KNaSn2Bi2 [P4mm] by HSE -> atomic volume 38 Å³/atom
Ga3PO7 [R3m] by AM05 -> atomic volume 11 Å³/atom [experiment: volume 11.06 Å³/atom (293 K, diffraction)]
Zr$_2$TiAg [No. 123] by GGA-PBEsol -> ΔH$_f$ -0.1 eV/atom
Cu$_2$SiSe$_3$ [No. 36] by r2SCAN+D4 -> electron band mass 0.14 m0